First-principles data

| formula | symmetry | case | theory | remark | result | experimental value |
|---|---|---|---|---|---|---|
| Mg3Cd3Se5Te | P3m1 | As at the Se position (site 5 of 5), 1 in 20 | r2SCAN meta-GGA | - | lattice constant a 4.340 Å; length of lattice vector c 21.06 Å; average distance from the dopant site to its 4 nearest neighbors 2.602 Å; relative change in volume per atom 0.159 % | - |
| (010) VCr surface | Cmmm | 4.1 Å film | r2SCAN+rVV10 | doubtful: it includes the strain energy of another functional's geometry | γ_surf 3.32 J/m^2 | - |
| MnPtCuAl | F-43m | - | vdW-DF-cx | - | D(E) averaged from about 0.2 eV below to about 0.2 eV above EF 0.483 states/eV per atom; mean Fermi velocity ⟨vF⟩ 5.504 10⁵ m/s; spin polarization around the Fermi energy -27.23 %; largest local spin magnetic moment μ_spin 3.371 μB | - |
| (001) pyrite-type PbO2 surface | - | 10.8 Å film | PBEsol+D3(BJ) | doubtful: the gap is so narrow that the bands may be crossed or inverted | calculated direct band gap 0.058 eV | - |
| (100) Sr2TeH2 surface | I4/mmm | 8.2 Å film | N12-SX | - | calculated Eg 1.25 eV | - |
| La2SeF2Cl2 | R-3m | sheet, 1 layer | vdW-DF2 | - | harmonic mean of the directional hole effective masses 0.710 m_0 | - |
| (010) Nb8Fe surface | Fmmm | 14.5 Å film | HSE06 hybrid DFT | - | D(E) averaged from about 0.2 eV below to about 0.2 eV above EF 0.741 states/eV per atom | - |
| Rb2LiHgF6 | Fm-3m | - | r2SCAN-L | - | heat of formation -2.28 eV/atom | - |
| Cd4ZnTe5 | I-4 | - | GAM | - | harmonic mean of the directional hole effective masses 0.175 m_0 | - |
| (110) Heusler YCu2In surface | - | 4.6 Å film | r2SCAN+SOC | - | work function Φ 3.38 eV | - |
| Ni7AgB4 | Imma | middle pair | r2SCAN meta-GGA | - | D(E) averaged from about 0.4 eV below to about 0.4 eV above EF 0.564 states/eV per atom; defect pairing energy (negative when pairing is favourable) -0.222 eV | - |
| chalcopyrite CdSiAs2 | - | Ni at the Si position, 1 in 10 | DFT-LDA | - | substitution energy 1.52 eV | - |
| Co2AgCu2Al5 | Cm | (010) surface, 4.0 Å film | DFT (PBEsol) | - | D(E) averaged from about 0.2 eV below to about 0.2 eV above EF 0.641 states/eV per atom | - |
| (001) NbCuSn surface | Pnma | 11.8 Å film | HSE06 hybrid DFT | - | work function Φ 4.07 eV | - |
| Ta3W2Mo3 | Immm | - | HSE06 hybrid DFT | doubtful: it includes the strain energy of another functional's geometry | heat of formation -0.19 eV/atom | - |
| TaW4Mo | P-3m1 | neutral Ta-on-W antisite (next to 3 Mo and 5 W), 36-atom cell | HSE06 hybrid DFT | - | D(E) averaged from about 0.4 eV below to about 0.4 eV above EF 0.332 states/eV per atom | - |
| Ge7C | R3m | neutral missing C atom, under -1.6% of biaxial strain in the (111) plane, 32-atom cell | DFT (PBEsol) | - | avg. 1NN radial relaxation around the defect (+ outward, − inward) -0.235 Å; largest atomic shift in the host crystal 0.251 Å | - |
| AuCu2 | P63/mmc | - | r2SCAN meta-GGA | - | lattice constant a 4.887 Å; length of lattice vector c 7.793 Å | - |
| PdNb2S6 | C2/m | Mo substituting for Nb, 1 in 6 | r2SCAN+D3(BJ) | - | substitution energy 1.74 eV | - |
| (100) CaIrNiP2 surface | I-4m2 | 5.9 Å film | r2SCAN+rVV10 | - | γ_surf 1.31 J/m^2 | - |
| CrCoPt2 | P4/mmm | - | HSE06 hybrid DFT | doubtful | volume per atom 14.4 Å3/atom | volume 13.66 Å³/atom (diffraction) |
| (001) Ba2InO4 surface | I4/mmm | 6.6 Å film | r2SCAN meta-GGA | - | work function Φ 4.09 eV | - |
| Cd6HgS5Se2 | R3m | neutral missing S atom (site 4 of 5), 42-atom cell, from the pure elements | r2SCAN+SOC | doubtful: it includes the strain energy of another functional's geometry | ΔEf 3.15 eV | - |
| Sr4O2TeSe | Amm2 | - | r2SCAN+D4 | - | calculated Eg 2.00 eV | - |
| (11-20) Ba2SrAg surface | R3m | 6.8 Å film | r2SCAN meta-GGA | - | γ_surf 0.40 J/m^2 | - |
| NbCuAl2 | P4/mmm | neutral Al vacancy, 32-atom cell | HSE06 hybrid DFT | - | D(E) averaged from about 0.4 eV below to about 0.4 eV above EF 0.263 states/eV per atom | - |
| AuGaBrI3 | P1 | freestanding sheet, 2 layers | DFT-LDA | doubtful | electron affinity (EA) 4.78 eV | - |
| Be4FeSi | F-43m | Re at the Fe position, 1 in 8 | PET-OMat-S (machine-learned potential) | - | substitution energy 0.46 eV | - |
| Y3AgZn2 | P4/mmm | - | DFT-LDA | - | D(E) averaged from about 0.2 eV below to about 0.2 eV above EF 0.994 states/eV per atom | - |
| Y3Si2 | P4/mbm | Al at the Si position, 6.25% Al | DFT-LDA | - | D(E) averaged from about 0.4 eV below to about 0.4 eV above EF 0.841 states/eV per atom | - |
| NdBr3 | Cmcm | sheet, 1 layer | HSE06+D3(BJ) | - | harmonic mean of the directional hole effective masses 0.595 m_0; largest local spin magnetic moment μ_spin 2.850 μB | - |
| NiAg8 | I4/mmm | - | r2SCAN+SOC | - | D(E) averaged from about 0.4 eV below to about 0.4 eV above EF 0.383 states/eV per atom | - |